{"compound": "hexagonal V4AuAlB2", "space_group": "P-6m2, #187", "method": "DFT-PBEsol", "atomic volume [A^3/atom]": 12.4}
{"compound": "Ba5In", "space_group": "P4/mmm", "system": "+1% uniaxial strain along [100]", "method": "DFT-r2SCAN", "atomic volume [A^3/atom]": 57.3}
{"compound": "VCo3", "space_group": "P63/mmc", "system": "+3% biaxial strain in the (0001) plane", "lab value": "unstrained VCo3 (P6/mmm): volume = 11.21 Å³/atom (diffraction)", "method": "PET-OMat-S (machine-learned potential)", "atomic volume [A^3/atom]": 11.4}
{"compound": "monoclinic Mg2CdI6", "space_group": "C2/m, #12", "system": "at 2 GPa", "method": "HSE06+D3", "atomic volume [A^3/atom]": 32.3}
{"compound": "monoclinic Zr2Fe2Cu", "space_group": "C2/c, #15", "method": "HISS", "atomic volume [A^3/atom]": 15.5}
{"compound": "TiZr3S6Se2", "space_group": "R-3m", "method": "DFT-PBEsol", "atomic volume [A^3/atom]": 22.3}
{"compound": "Cd8Te3Se5", "space_group": "Cm", "method": "rVV10", "atomic volume [A^3/atom]": 30.3}
{"compound": "trigonal LaRuSbO6", "space_group": "P312, #149", "method": "PBE0", "atomic volume [A^3/atom]": 13.8}
{"compound": "rhombohedral AgNi8In3", "space_group": "R3m, #160", "system": "at 5 GPa", "method": "PET-OMAD-S (machine-learned potential)", "atomic volume [A^3/atom]": 12.7}
{"compound": "rhombohedral COSe", "space_group": "R3m, #160", "method": "r²SCAN+D3(BJ)", "atomic volume [A^3/atom]": 23.0}
{"compound": "Mo4CrSi3", "space_group": "I4/mcm", "system": "-1% biaxial strain in the (100) plane", "method": "DFT-r2SCAN", "atomic volume [A^3/atom]": 13.5}
{"compound": "C15 LaFe2", "method": "DFT-PBEsol", "atomic volume [A^3/atom]": 16.1}
{"compound": "Ge9Si2C", "space_group": "P3m1", "method": "DFT-r2SCAN", "atomic volume [A^3/atom]": 20.5}
{"compound": "hexagonal zinc(II) selenide (ZnSe)", "space_group": "P6_3/mmc, #194", "lab value": "ZnSe (F-43m): volume = 22.76 Å³/atom (diffraction)", "method": "DFT-PBEsol", "atomic volume [A^3/atom]": 22.2}
{"compound": "cubic GaFe", "space_group": "Pm-3m, #221", "lab value": "GaFe (R-3m): volume = 13.33 Å³/atom (diffraction)", "method": "PET-OMat-S (machine-learned potential)", "atomic volume [A^3/atom]": 12.1}
{"compound": "hexagonal RuGe", "space_group": "P6/mmm, #191", "method": "DFT-r2SCAN", "atomic volume [A^3/atom]": 16.6}
{"compound": "NbMo2CrN2", "space_group": "P4mm", "system": "+3% biaxial strain in the (001) plane", "method": "DFT-PBEsol", "atomic volume [A^3/atom]": 12.1}
{"compound": "rhombohedral Sb4MnSe8", "space_group": "R-3m, #166", "system": "+2.4% biaxial strain in the (0001) plane", "method": "DFT-r2SCAN", "atomic volume [A^3/atom]": 27.1}
{"compound": "monoclinic Al6PAs2Sb3", "space_group": "Cm, #8", "method": "DFT-PBEsol", "remark": "doubtful: it relaxed to a cell whose proportions differ from the given one's by over 8%", "atomic volume [A^3/atom]": 25.4}
{"compound": "trigonal AsSeBr", "space_group": "P3m1, #156", "method": "r²SCAN+D3(BJ)", "atomic volume [A^3/atom]": 25.7}
{"compound": "hexagonal Nb4Pd3", "space_group": "P6/mmm, #191", "method": "PET-MAD-S 1.6 (machine-learned potential)", "atomic volume [A^3/atom]": 16.7}
{"compound": "rhombohedral Hf2Zr2C3O", "space_group": "R-3m, #166", "system": "at 15 GPa", "method": "vdW-DF-cx", "atomic volume [A^3/atom]": 11.7}
{"compound": "monoclinic Cd3S2Te", "space_group": "Cc, #9", "method": "Stillinger-Weber (force field)", "atomic volume [A^3/atom]": 27.6}
{"compound": "Ruddlesden-Popper Ba4Zr3S10", "space_group": "I4/mmm, #139", "method": "DFT-r2SCAN", "atomic volume [A^3/atom]": 26.5}